| Crystal | Symmetry | Theory | Remark | Result | observed |
|---|---|---|---|---|---|
| rhombohedral SnSrBa2N | No. 166 | r2SCAN+rVV10 | - | density 5.20 g/cm³; energy above competing phases 14 meV/atom; cohesive energy 3.72 eV/atom; states at Fermi level 0.68 per eV per atom | - |
| hexagonal EuF2 (europium(II) fluoride) | No. 189 | DFT (r2SCAN) | - | calculated band gap 0.1 eV | - |
| La2MnPoO6 | Fm-3m | PBE+U | - | magnetic moment 0.5 μB per atom | - |
| hexagonal Au3Th7 | No. 186 | DFT (r2SCAN) | - | density 12.41 g/cm³; energy above competing phases -2 meV/atom; cohesive energy 5.60 eV/atom; states at Fermi level 0.89 per eV per atom | - |
| monoclinic Zn7Co2Y8 | No. 10 | DFT (r2SCAN) | - | volume 22 Å³ per atom | - |
| TiNb | Pm-3m | DFT-PBE | - | bulk modulus 136 GPa | - |
| rhombohedral Ho4Ba3O9 | No. 146 | hybrid DFT (HSE06) | 4f levels left out | calculated band gap 5.2 eV | - |
| rhombohedral AuNa3S2 | No. 167 | hybrid DFT (HSE06) | - | calculated band gap 3.5 eV | - |
| K2PtC2 | P-3m1 | G0W0@HSE06 | - | least direct gap by G0W0 from HSE06 2.59 eV; excess of the least direct gap over the band gap by G0W0 from HSE06 0.08 eV | - |
| orthorhombic CuLaBaTe3 | No. 63 | r2SCAN+rVV10 | - | formation energy -1.5 eV per atom | - |
| triclinic Fe6Sr2O11 | No. 1 | r2SCAN+U | - | density 4.44 g/cm³; energy above competing phases 16 meV/atom | - |
| monoclinic TaOI2 | No. 12 | r2SCAN+rVV10 | - | volume 26 Å³ per atom | volume = 26.61 Å³/atom (293 K, diffraction) |
| tetragonal SnNi2Hf2 | No. 136 | DFT (r2SCAN) | - | shear modulus 77 GPa; Young's modulus 199 GPa | - |
| β-potassium borohydride | - | DFT (r2SCAN) | - | electronic permittivity by r2SCAN 2.28 | - |
| orthorhombic NiNpB4 | No. 55 | DFT (r2SCAN) | the magnetic order is undecided | magnetic moment 0.6 μB per atom | - |
| tetragonal Fe2EuGe2 | No. 139 | DFT (r2SCAN) | - | largest atomic moment 6.69 μB; magnetisation 0.17 T; size of the spin polarisation at Fermi level 50 %; lead of parallel spins over the best other order -4.5 meV per magnetic atom | - |
| monoclinic AsS3 | No. 5 | r2SCAN+D4 | - | volume 26 Å³ per atom | - |
| trigonal TiGeBr6 | No. 157 | HSE06+D3 | - | formation energy -0.9 eV per atom | - |
| rhombohedral NbLi7O6 | No. 146 | DFT (r2SCAN) | - | formation energy -2.3 eV per atom | - |
| rhombohedral TiCrO3 | No. 161 | r2SCAN+rVV10 | - | largest atomic moment 2.19 μB; magnetisation 0.47 T; size of the spin polarisation at Fermi level 100 %; lead of parallel spins over the best other order 69 meV per magnetic atom | - |
| tetragonal In2FeO4 | No. 141 | r2SCAN+U | - | density 6.38 g/cm³; energy above competing phases 36 meV/atom | - |
| orthorhombic WVCr2O8 | No. 71 | r2SCAN+U | - | volume 10 Å³ per atom | - |
| tetragonal Ir9Lu4Ge4 | No. 139 | DFT-PBE | - | magnetic moment 0.0 μB per atom | - |
| hexagonal Ga2Mg | No. 191 | DFT (r2SCAN) | - | volume 18 Å³ per atom | Ga2Mg (P63/mmc): volume = 19.01 Å³/atom (diffraction) |